PET-MAD-S 1.6 (machine-learned potential) predicts that ordered AgTa₀.₅Nb₀.₅O₃ (space group R3) (biaxially strained by -1.5% in the (0001) plane) has an energy relative to the unstrained cell of 4.404 meV/atom and a mean in-plane stress, positive in tension of -4.119 GPa.

PBE gives CoScH₂ (space group Pmmm) (remark: doubtful: it includes the strain energy of another functional's geometry) a formation energy of -0.19 eV per atom.

revTPSS predicts that aluminium nitride (AlN) (space group Fm3̄m) has a volume of 8.3 Å³ per atom. In the lab, AlN (P63mc) shows a volume of 10.43 Å³/atom (diffraction).

PBEsol gives α-trisilicon tetranitride a volume of 10.6 Å³ per atom. Experimentally, Si3N4 (P31c) has a volume of 10.49 Å³/atom (diffraction).

SevenNet-0 (machine-learned potential) gives HgMn₂SeTe₂ (space group P3m1) (remark: not the ground state; without LO-TO splitting) a highest zone-center phonon frequency of 186 cm⁻¹.

revPBE+D3(BJ) gives AlInS₃ (space group Cm) (uniaxial strain ∥ [010]: -1%) a mean electron effective mass of 0.36 electron masses.

PBEsol gives PbGe (space group P3m1) a volume of 26.4 Å³ per atom.

PBEsol gives HgZn₂Te₃ (space group I4̄m2) a formation energy of -0.30 eV per atom.

r2SCAN predicts that AlInScN₃ (space group Imm2) (uniaxial strain ∥ [100]: -1.5%) has a theoretical smallest direct gap of 2.415 eV.

PBEsol gives Ge₂SiN₄ (space group Pm) a mean electron effective mass of 0.33 electron masses.

PBE predicts that CuCaSe₂ (space group P4/mmm) has a resistivity times mean free path, ρλ (in the basal plane) of 13.90 10⁻¹⁶ Ω m² and a resistivity times mean free path, ρλ (along c) of 683.7 10⁻¹⁶ Ω m².

PBEsol gives cubic potassium trifluorochromate(II) a density of states within about 0.2 eV of the Fermi level of 0.183 states/eV per atom, a spin polarisation near the Fermi level of 100 % and a largest spin moment on one atom of 3.508 μB. As measured, KCrF3 (monoclinic perovskite (I112/m), C2/m) has an ordered moment of 3.34 μB (for Cr, 10 K, neutron powder diffraction).